At the PBEsol level, the iridium platinum silicide IrPtSi2 (P2_1/c) (2 + 2 superlattice) shows an E_f of -0.79 eV/atom. At the r2SCAN level, Rh3Pt (I4/mmm) shows an a of 3.837 angstrom, a lattice constant c of 7.687 angstrom, a density ρ of 14.78 g/cc, a mean nearest-neighbor separation of 2.713 angstrom and an average distance from Pt to its 12 nearest neighbors of 2.715 angstrom. According to PBEsol, Sr2Ag2Pd2ZnGe3 (P2) (2 + 2 superlattice) has an E_f of -0.51 eV/atom. According to PET-OMat-S (machine-learned potential), diiron boride (I4/mcm) has an E_f of -0.31 eV/atom. Experimentally, it has a formation enthalpy of -66.89 kJ/mol (powder, 298 K).